Simulation summary

| Formula | Space group | System | Method | Remark | Cell volume per atom [Å³/atom] | experimental value |
|---|---|---|---|---|---|---|
| CsRb3Sb2F10 | Amm2 | - | DFT (r2SCAN) | - | 19.6 | - |
| InAl5As3Sb3 | P3m1 | - | PET-OMAD-S (machine-learned potential) | - | 26.8 | - |
| Sb3GaN2As2 | Amm2 | - | PET-OMAD-S (machine-learned potential) | - | 19.4 | - |
| PtGe2 | Pnnm | +2.4% uniaxial strain along [001] | HSE12 | - | 17.6 | unstrained PtGe2 (Pnnm): volume 17.39 Å³/atom (diffraction) |
| ordered InAs0.75Sb0.25 | R3m | -0.5% biaxial strain in the (0001) plane | r2SCAN+SOC | - | 29.9 | - |
| In3NAs2 | P3m1 | +2% biaxial strain in the (10-10) plane | PET-MAD-S 1.6 (machine-learned potential) | - | 24.3 | - |
| SrFeIrSe6 (strontium iron iridium selenide) | P312 | - | hybrid DFT (HSE06) | doubtful | 23.9 | - |
| intermetallic Zn9Al2Ga | P-1 | - | hybrid DFT (HSE06) | - | 15.8 | - |
| Zr2BiSb | R3m | - | HISS | - | 25.2 | - |
| IrPdNi2Si2 (iridium palladium nickel silicide) | P4mm | - | DFT (PBEsol) | - | 12.2 | - |
| Sr2AgP (strontium silver phosphide) | R-3m | - | rVV10 | - | 32.9 | - |
| YIn3N4 (yttrium indium nitride) | P-43m | - | PET-MAD-S 1.6 (machine-learned potential) | - | 16.3 | - |
| GaAl2N3 (gallium aluminum nitride) | P3m1 | - | PET-OMAD-S (machine-learned potential) | - | 10.8 | - |
| SbTe3 | P4/mmm | - | DFT-LDA | - | 30.0 | - |
| S | Cmcm | - | rev-vdW-DF2 | - | 23.6 | S (Fddd): volume 25.76 Å³/atom (298 K, diffraction) |
| B1 PbS | - | - | PET-OMAD-S (machine-learned potential) | - | 25.7 | volume 25.91 Å³/atom (150 K, diffraction) |
| α-Ti | P63/mmc | - | DFT (r2SCAN) | - | 17.3 | volume 17.66 Å³/atom (diffraction) |
| NiAs-type SnCu | - | - | PET-OMat-S (machine-learned potential) | - | 19.4 | volume 19.33 Å³/atom (diffraction) |
| intermetallic YScRhNi | F-43m | - | DFT-LDA | - | 16.9 | - |
| Na2YAgI5Br | P1 | - | hybrid DFT (HSE06) | - | 39.0 | - |
| intermetallic Ta2TiMo3 | P4/mmm | - | DFT (r2SCAN) | - | 16.4 | - |
| NiAs-type MgSe | - | +0.75% biaxial strain in the (0001) plane | MS0 | - | 20.7 | - |
| CuGaW2O6 | R3 | - | DFT (r2SCAN) | - | 10.4 | - |
| intermetallic LiNbOsPb | F-43m | - | SevenNet-l3i5+D3(BJ) (machine-learned potential) | - | 16.6 | - |
| BaB2GeO6 | R-3 | - | DFT (r2SCAN) | - | 11.7 | - |
| CNH6F | R3m | +0.5% biaxial strain in the (0001) plane | rVV10 | - | 8.4 | - |
| intermetallic WIr5 | Cmmm | - | hybrid DFT (HSE06) | - | 14.2 | - |
| intermetallic Ba2AgCu | R3m | -2% biaxial strain in the (11-20) plane | BEEF-vdW | - | 39.1 | - |
| Zr2TaSiC4 | P3m1 | +3% biaxial strain in the (11-20) plane | DFT (PBEsol) | - | 14.6 | - |
| ordered Ta1.5Nb2.5Au | Amm2 | - | BEEF-vdW | - | 18.2 | - |
| Pd3O8 | R-3 | - | hybrid DFT (HSE06) | - | 10.8 | - |
| SrSbS2Cl | C2/m | - | DFT (r2SCAN) | - | 29.2 | - |